When ordered Hf0.5Zr0.5O2(1 0 0) surface (Pmmn) (7.1 Å thin film) is calculated with MACE-MPA-0 (machine-learned potential), the specific surface energy is 0.87 J m-2. When hexagonal InGaO3(10-10) surface (P63/mmc) (5.8 Å thin film) is calculated with PBE+D3(BJ), the calculated energy band gap is 1.37 eV. In the lab, bulk InGaO3 (β-Ga2O3 type, C2/m) shows a band gap of 3.3 eV (approximate). We ran DFT (PBEsol) on the neutral Se vacancy (VSe) in ordered MgS0.5Se0.5 (C2/m) (-2.4% biaxial strain in the (11-20) plane (cubic {110}), 72-atom supercell) and found that its calculated largest spacing between adjacent energy levels near the Fermi level is 0.956 eV and its calculated highest occupied to lowest unoccupied eigenvalue gap is 0.956 eV. We ran SevenNet-0 (machine-learned potential) on ordered Hf0.75Zr0.25O2 (Immm) and found that its cell volume per atom is 12.9 Å³/atom. We ran DFT-LDA on B2 CoAl(1 1 0) surface (12.0 Å thin film) (remark: doubtful: it includes the strain energy of another functional's geometry) and found that its specific surface energy is 2.53 J m-2. When α-GeSe (Pnma) is calculated with SCAN (remark: doubtful: it includes the strain energy of another functional's geometry), the heat of formation is -0.17 eV/atom. In the lab, it shows a formation enthalpy of -50.3 kJ/mol (298.15 K, fluorine combustion calorimetry). When SrPbHfTiO6 (I-4) is calculated with DFT (PBE), the calculated energy band gap is 2.51 eV. We ran DFT (PBEsol) on the (110) surface of Ge2N2O (Cmc21) (4.9 Å film) and found that its average nearest-neighbor distance ⟨dNN⟩ is 1.776 angstrom, its height difference between the highest and lowest nuclei in the film is 3.281 angstrom and its minimum interatomic distance is 1.753 angstrom. We ran DFT (PBEsol) on a P substitutional on C (PC) (site 3 of 5) in ordered Sn0.2Si0.8C (Cm) (on 1 of 15 sublattice sites) and found that its cell length a is 10.67 angstrom, its unit-cell parameter b is 3.191 angstrom, its c-axis length is 7.891 angstrom, its mean distance between the dopant and its 2 nearest neighbours is 2.166 angstrom and its change in cell volume per atom is 3.397 %. We ran SevenNet-l3i5 (machine-learned potential) on MgCdInGa3O8 (R3m) and found that its cell volume per atom is 12.0 Å³/atom. We ran DFT (PBEsol) on PtNiGeSi (P4mm) (remark: doubtful) and found that its density of states within about 0.2 eV of the Fermi energy is 0.228 states/eV per atom. We ran DFT (PBE) on ordered Mg0.5Zn0.5O(11-20) surface (P3m1) (6.5 Å thin film) and found that its calculated minimum direct band gap is 2.270 eV. In experiments on Mg0.5Zn0.5O (alloy, P63mc), the band gap is 4.5 eV (film). When an ultrathin sheet of 3R-WS2 (R3m) (1 monolayer) is calculated with HSE03, the VBM depth below vacuum is 5.99 eV. Measurements on WS2 (R3m) find an ionisation energy of 5.74 eV (film, 1 layer). When a sheet of HfZr2TiS8 (Amm2) (1 layer) is calculated with DFT-LDA, the calculated energy band gap is 0.66 eV. When Hf5C2N3 (C2/m) is calculated with PET-OMat-S (machine-learned potential), the heat of formation is -1.55 eV/atom. We ran DFT-LDA on neutral Se on the Au site (SeAu) in SrAu2Se4 (I41/a) (28-atom cell, chemical potentials of the pure elements) and found that its formation enthalpy is 0.97 eV. When a (001) slab of Na3PS4 (approximately 14 Å thick, indexed in the unit cell of the ordered structure) is calculated with HSE06@PBE, the electron affinity χ is 2.90 eV. When an ultrathin sheet of Bi6Te6Se2S is calculated with HSE06 hybrid DFT, the electron affinity χ is 4.40 eV. When the (100) surface of Si2CN4 (Aea2) (8.3 Å film) is calculated with DFT (PBEsol), the electron affinity χ is 2.95 eV. When P substituting for C (next to 3 Hf and 3 W) in Hf2W2C3 (R-3m) (1 in 12) is calculated with MACE-MPA-0 (machine-learned potential), the substitution energy E_sub is 1.00 eV. We ran DFT (PBEsol) on ordered Hf0.5Zr0.5N (P-6m2) (remark: without LO-TO splitting) and found that its ω_max(Γ) is 656 cm^-1. We ran DFT (PBEsol) on the (010) surface of HfTiO4 (P21212) (5.1 Å film) and found that its VBM depth below vacuum is 6.77 eV. We ran DFT (PBEsol) on a P substitutional on Sb (PSb) (7-fold site) in Ir3Ge7-type Mo3Sb7 (on 1 of 28 sublattice sites) and found that its substitution energy E_sub is -0.07 eV. We ran r2SCAN meta-GGA on an As substitutional on Si (AsSi) (next to 1 Si) in Ba5Si3 (P4/ncc) (on 1 of 12 sublattice sites) and found that its cell length a is 8.523 angstrom, its c-axis length is 16.51 angstrom, its mean nearest-neighbor distance dNN of the dopant site is 2.513 angstrom and its change in cell volume per atom is -0.208 %. We ran DFT-LDA on a sheet of H2NiO2 (P-3m1) (4 layers) and found that its magnetic moment is 0.40 μB per atom. When a Cl substitutional on S (ClS) (site 2 of 3) in ordered CdS0.75Te0.25 (P3m1) (on 1 of 12 sublattice sites) is calculated with WC (remark: doubtful: it includes the strain energy of another functional's geometry), the substitution energy E_sub is 0.61 eV. When monoclinic NaOH is calculated with r2SCAN meta-GGA, the heat of formation is -1.46 eV/atom. Experiment gives NaOH (rhombic, Cmcm) a formation enthalpy of -1.47 eV/atom (298 K). We ran DFT (PBE) on a neutral W-on-Mo antisite in a sheet of WMoS4 (36-atom cell) and found that its VBM depth below vacuum is 5.82 eV. When ordered SnGe0.5Si5.5C (Cm) is calculated with optB88-vdW, the density of states within about 0.4 eV of the Fermi energy is 0.192 states/eV per atom. When Pd4S(1 0 0) surface (P-421c) (10.4 Å thin film) is calculated with DFT (PBE), the average nearest-neighbor distance ⟨dNN⟩ is 2.321 angstrom, the height difference between the highest and lowest nuclei in the film is 9.245 angstrom and the minimum interatomic distance is 2.276 angstrom. We ran SCAN on C15 HfZn2 (Fd-3m) and found that its density of states within about 0.4 eV of the Fermi energy is 0.878 states/eV per atom. We ran DFT-LDA on Sr2PbAl3Ge3H3 (R3) and found that its cell volume per atom is 18.3 Å³/atom.